Computed values

(010)-oriented Y2Ni3B6 surface (space group No. 65), 4.3 Å thin film by MS-PBEl → computed electronic band gap 0.00 eV
Cs2MgCdP2 (space group No. 115), neutral fluorine interstitial defect (F(i)), cell size N_atoms = 24 by HSE06 → computed largest gap near EF 1.720 eV, computed gap between the highest occupied and lowest unoccupied levels 0.000 eV
In3GaSb4 (space group No. 5) by vdW-DF-C09 → density of electronic states g(E) within roughly 0.4 eV on either side of the Fermi level 0.428 states/eV per atom
(001)-oriented Ca2CdO3 surface (space group No. 71), 15.0 Å thin film by HSE06 → surface energy per unit area 1.53 J m-2
Zn2Si2P3As (space group No. 5), sulfur atom occupying an arsenic lattice site (S(As)), on 1 of 4 sublattice sites by r2SCAN → lattice constant a 11.81 Å, lattice constant b 5.398 Å, c lattice constant 5.447 Å, average distance from the dopant site to its 4 nearest neighbors 2.420 Å, relative change in volume per atom -0.771 %
MgIrCoAl (space group No. 216) by HSE06 (remark: doubtful: it includes the strain energy of another functional's geometry) → ΔHf -0.47 eV/atom
TaMoC2 (space group P-3m1), Ge substituting for C, 1 in 18 by r2SCAN → lattice constant a 3.058 Å, c lattice constant 5.667 Å, average distance from the dopant site to its 6 nearest neighbors 2.499 Å, relative change in volume per atom 3.482 %
Cd6Se5Te (space group Pmm2) by HSE06 → computed largest gap near EF 1.211 eV, computed gap between the highest occupied and lowest unoccupied levels 1.211 eV
ZrO2 (space group No. 12) by rigid-ion Morse (force field) → V/N 15.1 A^3/atom [experiment: ZrO2 (P21/c): volume = 11.74 Å³/atom (diffraction)]
La2Zn3Ga2 (space group No. 12) by optB86b-vdW → density of electronic states g(E) within roughly 0.4 eV on either side of the Fermi level 0.616 states/eV per atom
Li2In2STe3 (space group No. 5), silicon atom occupying an indium lattice site (Si(In)), on 1 of 8 sublattice sites by HSE06 → computed largest gap near EF 1.732 eV, computed gap between the highest occupied and lowest unoccupied levels 0.000 eV
SnSb2Te4 (space group No. 166) by TM → computed largest gap near EF 0.326 eV, computed gap between the highest occupied and lowest unoccupied levels 0.326 eV
MnSeF (space group No. 156), free-standing 2D crystal, 1 monolayer by r2SCAN+rVV10 → ΔHf -1.53 eV/atom
MgBrAt (space group C2/m) by HSE06+D3 → average spacing between adjacent layers 6.949 Å
(11-20)-oriented Ti2PtCuAl2 surface (space group No. 187), 8.7 Å thin film by PBEsol → density of electronic states g(E) within roughly 0.2 eV on either side of the Fermi level 0.912 states/eV per atom
Ti3Pt (space group No. 223) by r2SCAN+SOC → density of electronic states g(E) within roughly 0.4 eV on either side of the Fermi level 1.172 states/eV per atom